First-principles data

At the DFT (PBE) level, monoclinic Ti3MoSi3Ge (Pm) (biaxially strained by +2% in the (001) plane) shows a near-Fermi-level density of states (DOS, window half-width ≈ 0.2 eV) of 0.595 states/eV per atom.
At the TPSS level, monoclinic PbSi7C8 (Pm) shows a harmonic average of the effective mass of holes over crystal directions of 0.598 mₑ.
At the r2SCAN meta-GGA level, a sheet of NbWReS6 (+3.6% biaxial strain in its plane) shows an average nearest-neighbor distance of 2.430 Å, a thickness d from the bottommost to the topmost atom of 3.110 Å, a minimum first-shell coordination distance d_min of S of 2.403 Å and a longest S–neighbour distance in the first coordination sphere of 2.484 Å.
According to DFT-LDA, trigonal ScGa2N3 (P3m1) has a calculated band gap Eg of 2.38 eV.
According to HSE06@PBE, tetragonal Na3Cl2F (I4/mmm) has a calculated minimum vertical band gap of 6.361 eV.
At the DFT (PBE) level, rhombohedral Hf3PtS8 (R-3m) shows a CBM effective mass of 0.42 mₑ.
At the DFT (PBEsol) level, β-Si3N4 (+2% biaxial strain parallel to (10-10), zero out-of-plane strain) shows a calculated minimum vertical band gap of 4.128 eV. In experiments on unstrained Si3N4 (c (cubic), Fd-3m), the band gap is 4.8 eV.
According to r2SCAN+D3(BJ), SbTeI (P21/c) (remark: doubtful) has a harmonic average of the effective mass of holes over crystal directions of 0.571 mₑ.
At the DFT (PBE) level, tetragonal Pb2CdCl6 (I4/mmm) (remark: without LO-TO splitting) shows a highest phonon wavenumber at q = 0 (without LO–TO splitting) of 234 cm-1.
According to r2SCAN meta-GGA, rhombohedral In4Al4P4Sb3As (R3m) (biaxially strained by -1% in the (0001) plane) has an atomic volume of 26.3 Å³ per atom.
At the MACE-MPA-0 (machine-learned potential) level, Hf2ZrSiO8 (R3m) shows an atomic volume of 10.3 Å³ per atom.
According to DFT (PBE), monoclinic PdCoGeSi (Pm) (remark: doubtful: it includes the strain energy of another functional's geometry) has a formation enthalpy of -0.43 eV atom⁻¹.
According to DFT (PBEsol), a two-dimensional crystal of WMoTe4 (strained -1.2% along both in-plane axes) has an electron affinity χ of 3.63 eV.
At the DFT (PBE) level, orthorhombic HfCoSi (Pnma) shows a unit-cell edge length a of 6.395 Å, a cell parameter along the b axis of 3.831 Å and a c lattice constant of 7.084 Å.
According to r2SCANh, trigonal GeSi2 (P3m1) has a calculated minimum vertical band gap of 2.015 eV.
At the MS2 level, wurtzite SiC shows a softest optical mode frequency at q = 0 (negative if unstable) of 260.7 cm-1.
At the DFT (PBEsol) level, Mg2TiMnO6 (P4/mmm) (remark: not the ground state) shows a formation enthalpy of -2.22 eV atom⁻¹.
At the r2SCAN meta-GGA level, orthorhombic CsAgVF6 (Imma) shows a net spin moment of 0.11 Bohr magnetons per atom.
According to mBJ, tetragonal YInGaN3 (I4mm) has a calculated band gap Eg of 1.04 eV.
According to DFT (PBEsol), a two-dimensional crystal of CuSnO2 (strained +0.75% along both in-plane axes) has a strain energy per atom of 1.204 meV/atom and a mean normal membrane stress (tension positive) of 0.825 N/m.
At the DFT (PBEsol) level, monoclinic CoNi3Ge2Si2 (Pm) shows a calculated density of 7.328 g cm⁻³, an average nearest-neighbor distance of 2.286 Å, a unit-cell edge length a of 5.200 Å, a cell parameter along the b axis of 3.325 Å, a c lattice constant of 5.721 Å and an interaxial angle β in the conventional cell of 90.16 °.
At the PET-OMat-S (machine-learned potential) level, trigonal InGaPAs (P3m1) shows an atomic volume of 25.1 Å³ per atom.
According to CHGNet 0.3.0 (machine-learned potential), ReO3-type WO3 (+2% biaxial strain parallel to (110), zero out-of-plane strain) has a softest optical mode frequency at q = 0 (negative if unstable) of -201.9 cm-1.
At the MACE-MPA-0 (machine-learned potential) level, tetragonal CO2 (I-4m2) shows an atomic volume of 8.3 Å³ per atom. Experiment gives CO2 (Pa-3) a volume of 14.82 Å³/atom (150 K, diffraction).
At the PBE0@PBE level, a two-dimensional crystal of W2Se3Te (+0.75% in-plane uniaxial strain perpendicular to the shortest lattice vector) shows a calculated band gap Eg of 2.49 eV.
At the r2SCAN meta-GGA level, orthorhombic Sc2PCl (Fmmm) (under an applied pressure of 9 GPa) shows a near-Fermi-level density of states (DOS, window half-width ≈ 0.2 eV) of 0.564 states/eV per atom.
According to DFT (PBEsol), rhombohedral BaSnPCl (R3m) (remark: without LO-TO splitting) has a highest phonon wavenumber at q = 0 (without LO–TO splitting) of 249 cm-1.
At the rev-vdW-DF2 level, MgGeO2 (P4/nmm) shows a calculated density of 3.469 g cm⁻³, an average nearest-neighbor distance of 2.053 Å, a unit-cell edge length a of 3.882 Å, a c lattice constant of 8.190 Å and an average of the 4 shortest interatomic distances from the Ge site of 2.155 Å.
At the DFT (PBEsol) level, In2Ga3SbAs4 (R3m) shows an atomic volume of 26.1 Å³ per atom.
At the PBE0@PBE level, a two-dimensional crystal of InSe (+1.2% in-plane uniaxial strain perpendicular to the shortest lattice vector) shows a calculated minimum vertical band gap of 2.748 eV.
At the DFT-LDA level, cubic Na2S (biaxially strained by -0.8% in the (001) plane) shows a softest optical mode frequency at q = 0 (negative if unstable) of 197.2 cm-1.
At the DFT (PBE) level, tetragonal ScTaO4 (P-4m2) shows a formation enthalpy of -3.10 eV atom⁻¹.